First-principles data

| compound | space group | lab value | functional | result |
|---|---|---|---|---|
| potassium yttrium iridium oxide K3YIr2O9 | P-3m1 | - | HSE06 | calculated direct band gap 1.71 eV; volumetric mass density 6.20 g/cc |
| Ta4V8H5 | P-6m2 | - | r²SCAN | total magnetic moment per atom 0.00 μB/atom |
| nickel oxide Ni4O5 | Cmcm | - | r²SCAN | atomic volume 8.9 Å³/atom |
| calcium hafnium oxide | Imma | - | r²SCAN | atomic volume 12.9 Å³/atom |
| cesium thallium copper fluoride Cs2TlCuF6 | C2/m | - | r²SCAN | atomic volume 18.6 Å³/atom |
| SCl8 | P1 | - | rev-vdW-DF2 | total magnetic moment per atom 0.00 μB/atom |
| Cs2FeO(AsO4) | Ama2 | - | r²SCAN+U | maximum local magnetic moment 3.68 μ_B; Js 0.00 T; magnetic energy difference ΔE = E_other − EFM (lowest-energy other order) -213 meV per magnetic atom |
| lithium tantalum niobium selenide LiTaNb2Se6 | P6322 | - | r²SCAN+rVV10 | formation energy from the elements -1.10 eV atom⁻¹ |
| rubidium magnesium hafnium sulfide Rb2MgHfS4 | I-42m | - | r²SCAN+rVV10 | total magnetic moment per atom 0.00 μB/atom |
| cesium silver fluoride Cs2AgF6 | I4/mmm | - | r²SCAN | calculated direct band gap 0.68 eV |
| copper iridium telluride CuIrTe2 | P-3m1 | - | r²SCAN+D4 | calculated VBM–CBM gap 0.00 eV |
| ScNiPb intermetallic | P-62m | - | r²SCAN | calculated VBM–CBM gap 0.00 eV |
| lead thorium fluoride PbThF6 | I41/a | - | r²SCAN+rVV10 | formation energy from the elements -3.59 eV atom⁻¹ |
| dilithium selenide | Pnma | Li2Se (Fm-3m): density = 2.91 g/cm³ | HSE06 | calculated direct band gap 4.14 eV; volumetric mass density 3.10 g/cc; energy relative to competing phases 52 meV atom⁻¹ |
| uranium diarsenide | P4/nmm | volume = 21.15 Å³/atom (diffraction) | PBE | atomic volume 21.2 Å³/atom |
| NbNi2Be3 intermetallic | P6/mmm | - | r²SCAN | formation energy from the elements -0.22 eV atom⁻¹ |